First-principles data

Task: estimate the GGA-PBEsol result for antiferrodistortive SrTiO3 (under uniaxial strain of +2% in the [001] direction).
Answer: volume 12 Å3/atom
In experiments on unstrained SrTiO3 (I4/mcm), the volume is 11.84 Å³/atom (diffraction).

Task: estimate the GGA-PBE result for TiSi2TaC4 (space group P3m1) (-0.8% biaxial strain in the (11-20) plane).
Answer: theoretical band gap 0.0 eV

Q: What does GGA-PBEsol give for LiSrTiH6 (space group F-43m) (under uniaxial strain of -3% in the [111] direction)?
A: The volume is 12 Å3/atom.

Q: What does GGA-PBE give for TiGeSi4N8 (space group I-4)?
A: The crystallographic density D_x is 3.847 g/cm³, the ⟨d_NN⟩ is 1.779 angstrom, the lattice parameter a is 6.674 angstrom, the lattice constant c is 6.685 angstrom and the ⟨d_NN⟩ (Ti site, 4-fold coordination) is 1.913 angstrom.

Q: What does SevenNet-l3i5 (machine-learned potential) give for WMoN2 (space group Imm2) (under uniaxial strain of +1% in the [100] direction)?
A: The strain energy E_s is 1.059 meV/atom and the uniaxial normal stress (compression negative) is 3.269 GPa.

Task: estimate the GGA-PBEsol result for Mg2CdZnO4 (space group C2/m) (+2% equibiaxial strain in (100)).
Answer: volume 11 Å3/atom

Task: estimate the GGA-PBEsol result for GeSiO4 (space group P2_1/c).
Answer: electron effective mass m* 0.36 m₀

Q: What does LDA give for Fe7Co (space group Im-3m)?
A: The magnetic moment is 2.1 μB/atom.

Q: What does MACE-MPA-0 (machine-learned potential) give for MnIn2TiO6 (space group P-6m2) (under uniaxial strain of -2% in the [11-20] direction)?
A: The strain energy E_s is 1.754 meV/atom and the uniaxial normal stress (compression negative) is -2.249 GPa.

Task: estimate the GGA-PBEsol result for TaNb3Sb4 (space group C2).
Answer: ΔE_f -0.2 eV/atom

Task: estimate the GGA-PBE result for CoNi6Al (space group P4/mmm).
Answer: crystallographic density D_x 8.166 g/cm³, ⟨d_NN⟩ 2.486 angstrom, lattice parameter a 3.539 angstrom, lattice constant c 7.111 angstrom and ⟨d_NN⟩ (Co site, 12-fold coordination) 2.488 angstrom

Task: estimate the r²SCAN result for wurtzite GaAs.
Answer: theoretical direct band gap 0.969 eV
When GaAs (zincblende, F-43m) is measured, the band gap is 1.42 eV (297 K, earlier measurement quoted from literature).

Q: What does PBE0@PBE give for HfSi2N4 (space group Cc) (under uniaxial strain of -2.4% in the [100] direction)?
A: The theoretical direct band gap is 3.992 eV.

Task: estimate the LDA result for PbSe (space group Fm-3m) (at the lattice parameters of PbS) (remark: without LO-TO splitting).
Answer: highest-frequency Γ mode without LO–TO splitting 86 cm-1
In experiments on unstrained PbSe (NaCl type, Fm-3m), the zone-centre TO phonon is 44 cm⁻¹ (77 K).

Q: What does GGA-PBE give for LaCo12B6 (space group R-3m)?
A: The volume is 10 Å3/atom.

Task: estimate the MACE-MPA-0 (machine-learned potential) result for Ti3CN2 (space group P-3m1).
Answer: arithmetic mean of the Voigt and Reuss shear moduli 191.2 GPa, Young's modulus E in the Hill approximation 465.2 GPa, C11 524.0 GPa, C12 145.1 GPa, C13 156.1 GPa and C33 498.5 GPa